| Formula | Space group | Case | Theory | Remark | Result | experimental value |
|---|---|---|---|---|---|---|
| alpha-cristobalite silica | P41212, No. 92 | - | GGA-PBEsol | - | volume 15 Å³/atom | volume = 14.36 Å³/atom (301 K, diffraction) |
| ZnAl2Se4 | Ama2 | - | PET-OMAD-S (machine-learned potential) | - | volume 24 Å³/atom | ZnAl2Se4 (I-4): volume = 23.58 Å³/atom (diffraction) |
| Ti3SrO6 | P4/mmm, No. 123 | - | PBEsol+U | - | largest spin moment on one atom 1.742 μB | - |
| AlGa3In2N6 | Cm, No. 8 | - | GGA-PBE | - | formation energy -0.4 eV/atom | - |
| zinc telluride | P6422, No. 181 | - | DFT-LDA | - | bulk modulus 61 GPa | ZnTe (F-43m): bulk modulus = 50.9 GPa |
| ordered Hf0.25Ti0.75O2 | C2/m, No. 12 | [100], [010] shear strain component = +2.25% | GW (G0W0@PBE) | doubtful: differences from other cells or methods may come from unequal k-meshes, smearings or other settings | computed smallest direct gap 3.334 eV | - |
| TaNb3N4 | R-3m | at 1.5 GPa | GGA-PBEsol | - | density of states within about 0.2 eV of the Fermi level 0.437 states/eV per atom | - |
| α-LiAlO2 | R-3m | +1% biaxial strain in the (0001) plane | GGA-PBEsol | - | energy relative to the unstrained cell 2.167 meV/atom; mean in-plane stress, positive in tension 4.745 GPa | - |
| ordered Cs0.5Rb0.5H | R-3m, No. 166 | - | GGA-PBE | - | density 3.007 g/cm³; mean distance to the nearest neighbour 3.094 Å; lattice constant a 4.407 Å; lattice constant c 21.71 Å; mean distance from the H site to its 6 nearest neighbours 3.123 Å | - |
| GaB3N2Sb2 | Cm | - | PBE+D3(BJ) | - | volume 15 Å³/atom | - |
| NiCo2Si6 | P-3m1, No. 164 | biaxial ε_∥ = -1.5%, (0001) plane | GGA-PBEsol | - | strain normal to the (0001) plane 1.176 % | - |
| NiCoRuSi6 | I4mm, No. 107 | P = 1.5 GPa | optB86b-vdW | - | density of states within about 0.2 eV of the Fermi level 0.369 states/eV per atom | - |